DFT results

Q: What does PET-OMat-S (machine-learned potential) give for TaNbCN (P-6, No. 174)?
A: The Voigt–Reuss–Hill shear modulus is 152.8 GPa, the Hill Young's modulus EH is 386.7 GPa, the elastic stiffness c11 is 453.9 GPa, the elastic stiffness c12 is 201.0 GPa, the elastic stiffness c13 is 142.4 GPa and the elastic stiffness c33 is 598.9 GPa.

As measured, unstrained Cu2SnS3 (Cc) has a volume of 20.11 Å³/atom (diffraction).
Task: estimate the SevenNet-l3i5 (machine-learned potential) result for Cu₂SnS₃ (Cm, No. 8) (under uniaxial strain of -2% in the [100] direction).
Answer: cell volume per atom 20.5 Å³ per atom